Task: estimate the HSE06 result for ordered CdS0.2Se0.6Te0.2 (space group R3m).
Answer: calculated direct band gap 0.804 eV

Q: What does r2SCAN give for chalcopyrite MgSiP2 (strained +1.5% in shear between [100] and [001])?
A: The lowest q = 0 optical phonon frequency ν_opt (minus sign if imaginary) is 132.5 cm-1, the orientationally averaged electronic relative permittivity εr,∞ is 7.719 and the polarization-averaged long-wavelength refractive index is 2.778.
Measurements on unstrained MgSiP2 (I-42d) find an electronic permittivity of 7.622 (single crystal, along c, ellipsometry).

Q: What does r2SCAN give for ordered Mg0.5Cd0.25Zn0.25O (space group P-4m2) (at 2 GPa)?
A: The atomic volume is 12.7 A^3/atom.

Q: What does LDA give for CaHgBr2 (space group R-3m)?
A: The atomic volume is 31.6 A^3/atom.

Task: estimate the HSE06 result for beta-TaNO (space group P21/c).
Answer: calculated energy band gap 3.11 eV
When it is measured, the band gap is 2.5 eV.

Task: estimate the PBEsol result for SrCu2O2 (space group I41/amd).
Answer: low-frequency dielectric constant 14.8

Q: What does r2SCAN give for HgZnCdSe3 (space group Cc) (+2% strain along the [010] axis, no transverse cell relaxation) (remark: without LO-TO splitting)?
A: The highest phonon wavenumber at q = 0 (without LO–TO splitting) is 199 cm-1.

Task: estimate the r2SCAN+rVV10 result for Rh2CuAl (space group P4mm).
Answer: DOS within ~0.2 eV of EF 0.816 states/eV per atom and average vF 3.178 10⁵ m/s

Task: estimate the PBEsol+D3(BJ) result for AlGa2Ge (space group P4/mmm).
Answer: formation energy per atom 0.05 eV per atom

Q: What does r2SCAN give for Ir2Cu2Ni (space group R-3m)?
A: The magnetization M is 0.11 μB/atom.

Q: What does HSE06 give for YV2Ga2 (space group I4/mmm) (at 5 GPa)?
A: The atomic volume is 16.7 A^3/atom.

Q: What does HSE06 give for ordered In0.25Ga0.5Al0.25As0.75P0.25 (space group Cm) (remark: doubtful: it includes the strain energy of another functional's geometry)?
A: The energy relative to the composition-weighted average of InGa2AlP4 and InGa2AlAs4 in their P-42m forms is 5.340 meV per atom.